Calculated properties

Calculations on PRbSn (space group R3m) (lattice parameters set to KSnP values) with DFT-LDA yield a computed minimum vertical band gap of 0.655 eV.

With GGA-PBEsol, we obtain for GeO8Si2Ti (space group Immm) (-0.8% (001) biaxial strain) a computed minimum vertical band gap of 1.636 eV.

In the lab, BN (hexagonal (layered), P63/mmc) shows a smallest direct gap of 6.42 eV (film, 300 K, photocurrent excitation spectroscopy). With DD-RSH-CAM, we obtain for BN (space group F-43m) (-0.5% (111) biaxial strain) a computed minimum vertical band gap of 11.74 eV.

Calculations on AuI2In (space group C2/m) (uniaxially strained by -0.5% along [100]) with GGA-PBEsol (remark: doubtful: the gap is so narrow that the bands may be crossed or inverted) yield a computed minimum vertical band gap of 0.884 eV.

With r2SCAN+rVV10, we obtain for Lu4S4SeTe (space group C2/m) (lattice parameters set to Y4S4TeSe values) a computed minimum vertical band gap of 2.491 eV.

Measurements on unstrained Bi2SeTe2 (R-3m) find a band gap of 0.3 eV. Calculations on tetradymite-type Bi2SeTe2 (space group R-3m) (+5.4% [11-20]/[1-100] shear strain) with HSE06+D3(BJ) yield a computed minimum vertical band gap of 0.216 eV, an E_strain of 9.690 meV/atom and a shearing stress of 1.870 GPa.

Measurements on CdGa2S4 (I-4) find a smallest direct gap of 3.44 eV (direct, optical absorption). Calculations on defect chalcopyrite CdGa2S4 (space group I-4) with HSE yield a computed minimum vertical band gap of 3.350 eV.

Calculations on OSY (space group Cmce) (lattice parameters set to LaSO values) with HSE yield a computed minimum vertical band gap of 2.820 eV.

With WC, we obtain for Al2InN4Sc (space group C2/m) a computed minimum vertical band gap of 2.055 eV.

With r2SCAN+rVV10+SOC, we obtain for Cs2O2S2W (space group C2/c) (-0.75% (001) biaxial strain) a computed minimum vertical band gap of 3.078 eV.

With vdW-DF-cx, we obtain for Bi2S2SnTe2 (space group R3m) (remark: doubtful: the gap is so narrow that the bands may be crossed or inverted) a computed minimum vertical band gap of 0.110 eV.

With revM06, we obtain for AlAs3BGa (space group Imm2) a computed minimum vertical band gap of 2.874 eV.

With DD-RSH-CAM, we obtain for AsCs2F6K (space group Fm-3m) a computed minimum vertical band gap of 8.554 eV.

With BEEF-vdW, we obtain for GaO4ScZn (space group Imma) a computed minimum vertical band gap of 2.626 eV.

Calculations on Cl4SeTe3Zr2 (space group Cm) (+1.5% [100]/[010] shear strain) with GGA-PBEsol (remark: doubtful: it relaxed to a cell whose proportions differ from the given one's by over 8%) yield a computed minimum vertical band gap of 0.507 eV.

With HSE, we obtain for Ba2MgS3 (space group P-3m1) (lattice parameters set to Sr2MgS3 values) a computed minimum vertical band gap of 3.030 eV.

With HSE, we obtain for HfO3Zn (space group R3c) (lattice parameters set to ZnGeO3 values) a computed minimum vertical band gap of 6.106 eV.

With HSE06+D3(BJ), we obtain for In2Ga2STe3 (space group P3m1) (-1.5% biaxial strain in the (0001) plane) a computed minimum vertical band gap of 1.190 eV, an E_strain of 4.127 meV/atom and a half-trace of the in-plane stress tensor (compression negative) of -1.499 GPa.

Experiment gives CuS2Sb (Pnma) at ambient pressure a smallest direct gap of 1.45 eV (powder, diffuse reflectance). Calculations on chalcostibite CuS2Sb (external pressure of 8 GPa) with GLLB-SC yield a computed minimum vertical band gap of 2.143 eV.

With B1WC, we obtain for CdHg2ZnTe4 (space group P-4m2) (-2% biaxial strain in the (110) plane) a computed minimum vertical band gap of 0.655 eV.

With HSE, we obtain for BInNP (space group P3m1) (external pressure of 10 GPa) a computed minimum vertical band gap of 0.875 eV.

Calculations on Cs2F6IrNa (space group Fm-3m) with MN15-L yield a computed minimum vertical band gap of 3.066 eV.

With evGW0@r2SCAN, we obtain for AgCuIn2S2Se2 (space group P1) a computed minimum vertical band gap of 0.386 eV.

Calculations on BrH2ISr2 (space group P4mm) with PBEsol+D3(BJ) yield a computed minimum vertical band gap of 3.291 eV.

With GGA-PBEsol, we obtain for HgMg3Se4 (space group P-43m) (+0.8% (111) biaxial strain) a computed minimum vertical band gap of 1.247 eV.

With HSE, we obtain for Li3NaSe4Sr2 (space group Cm) a computed minimum vertical band gap of 3.844 eV.

Calculations on Al3P2Sb (space group I-4m2) (uniaxially strained by +1% along [001]) with SCAN0 yield a computed minimum vertical band gap of 2.716 eV.

With DSH, we obtain for Bi3O2S3 (space group I4/mmm) (+0.8% (001) biaxial strain) a computed minimum vertical band gap of 0.800 eV.

Calculations on CuKTe (space group P63/mmc) with r²SCAN yield a computed minimum vertical band gap of 1.144 eV.

Experiment gives As2In3P (alloy, F-43m) a band gap of 0.7 eV (0 K, transmission edge and photoluminescence). Calculations on As2In3P (space group P63mc) with HSEsol yield a computed minimum vertical band gap of 0.581 eV.

Calculations on Mo3S4SeTe (space group Cm) (at 2 GPa) with HISS yield a computed minimum vertical band gap of 2.021 eV.

Calculations on AuH2Li (space group R-3m) (uniaxial ε_[11-20] = -3%, ε_⊥ = 0) with HSE yield a computed minimum vertical band gap of 1.039 eV, an E_strain of 1.800 meV/atom and an applied uniaxial stress (σ > 0 for tension) of -1.872 GPa.